Calculated properties

With LDA, we obtain for TaMn4Au (F-43m, No. 216) (remark: doubtful) an E_form of -0.05 eV per atom. With MS1, we obtain for dysprosium disilicate (C2/m, No. 12) a largest local spin magnetic moment μ_spin of 4.792 Bohr magnetons. Calculations on Ir7Co (I4/mmm, No. 139) with HSE06 yield a net magnetic moment μ of 0.00 μB/atom. Calculations on MgZnSe2 (P1) with r2SCAN yield a volume per atom of 24.4 Å3/atom. With r2SCAN+rVV10, we obtain for C6H14F2N2O10Sn2 (P-1, No. 2) (pressurized to 1 GPa) a lattice parameter along the a axis of 5.904 Å, a lattice parameter b of 7.370 Å, a cell parameter along the c axis of 7.934 Å, a D_calc of 2.812 g/cm³, a nearest-neighbor distance averaged over all atoms of 1.200 Å and a shortest bond length from O to its first coordination sphere of 0.966 Å. In the lab, C6H14F2N2O10Sn2 (P-1) shows a = 6.045, b = 7.704, c = 8.025 Å (crystal structure determination, on the paper's own axes). Calculations on Mg3BeN2O (P4/mmm, No. 123) with HISS yield a bulk modulus K of 143 GPa. Calculations on PSe2 (C2, No. 5) with rMS-RPBEl yield a hole effective mass (harmonic mean over directions) of 1.390 mₑ. With mBEEF, we obtain for SrAuTeF (P4/nmm, No. 129) a CBM effective mass of 0.24 mₑ.